Within DFT (PBE), Au is found to have an elastic stiffness c44 of 26.20 GPa, a polycrystalline Poisson's ratio ν (Hill average) of 0.437, an isotropic aggregate V_P of 3.005 km s⁻¹, a shear sound speed (polycrystalline) of 1.003 km s⁻¹ and an elastic-constant Debye temperature T_D of 129.7 K. Measurements on it find a C44 of 42 GPa (fcc), a Poisson's ratio of 0.42 (fcc), a longitudinal speed of sound of 3.24 km/s (polycrystal, 295 K), a transverse speed of sound of 1.2 km/s (approximate) and a Debye temperature of 178 K (fcc, 298 K, calorimetric).

ordered Hf0.5Zr0.5S2 (P-3m1) (-4.5% uniaxial deformation along [1-100], cell otherwise fixed) was studied in DFT (PBEsol), where its theoretical VBM–CBM gap equals 0.30 eV.